DFT results

MACE-MPA-0 (machine-learned potential) gives Bi₂ScTiO₆ (I4/m) (remark: without LO-TO splitting) a maximum zone-center phonon frequency (no LO-TO splitting) of 631 cm^-1. When MoS2 (P63/mmc) is measured, the highest zone-centre phonon is 470 cm⁻¹ (300 K, infrared reflectivity). rVV10 gives rhombohedral MoS₂ (remark: without LO-TO splitting) a maximum zone-center phonon frequency (no LO-TO splitting) of 441 cm^-1. Experiment gives AgAlO2 (3-layer polytype, R-3m) a highest zone-centre phonon of 711 cm⁻¹ (powder, Raman). PBEsol predicts that AgAlO2 (Pna21) (remark: without LO-TO splitting) has a maximum zone-center phonon frequency (no LO-TO splitting) of 851 cm^-1. In the lab, unstrained K4ZnP2 (R-3m) shows a highest zone-centre phonon of 415 cm⁻¹ (powder, far-infrared absorption). PBEsol predicts that K₄ZnP₂ (R3̄m) (+1.5% equibiaxial strain in (0001)) (remark: without LO-TO splitting) has a maximum zone-center phonon frequency (no LO-TO splitting) of 413 cm^-1.